{"formula": "As1 In3 P2", "sg": "Cc", "xc": "PET-OMat-S+D3(BJ) (machine-learned potential)", "energy of formation [eV/atom]": -0.18}
{"formula": "Fe1 Mn2 Ni3", "sg": "Pmmm", "xc": "PBEsol", "spin polarisation near the Fermi level [%]": -23.05, "largest spin moment on one atom [μB]": 3.269}
{"formula": "Ge1 La1 Pt2 Sn1", "sg": "Pmm2", "case": "-1.5% [001] uniaxial strain", "xc": "PBEsol", "lattice constant a [Å]": 4.499, "lattice constant b [Å]": 4.509, "lattice constant c [Å]": 10.19, "density [g/cm³]": 11.58, "mean distance to the nearest neighbour [Å]": 2.702, "shortest distance from Ge to its first shell of neighbours [Å]": 2.452}
{"formula": "Mo3 S7 Se1 W1", "sg": "P3m1", "xc": "PBE+D3(BJ)", "mean electron mass [m_e]": 0.68}
{"formula": "3C-carborundum", "sg": "F-43m", "case": "sheared by +1.5% between the [001] and [110] axes", "xc": "PBE", "lowest optical phonon at the zone centre (negative if imaginary) [cm⁻¹]": 766.0, "mean electronic relative permittivity": 7.006, "long-wavelength refractive index (mean over directions)": 2.647, "experiment": "unstrained SiC (F-43m): electronic permittivity = 6.52; unstrained SiC (cubic, F-43m): refractive index = 2.65 (at 589 nm)"}
{"formula": "Al1 As4 Ga1 In2", "sg": "Pmm2", "xc": "PBE", "volume [Å³/atom]": 26.5}
{"formula": "Al4 P3", "sg": "R-3m", "xc": "r²SCAN+rVV10", "calculated band gap [eV]": 0.00}
{"formula": "Al3 N8 Nb3", "sg": "R-3m", "xc": "PBE", "mean electron mass [m_e]": 0.41}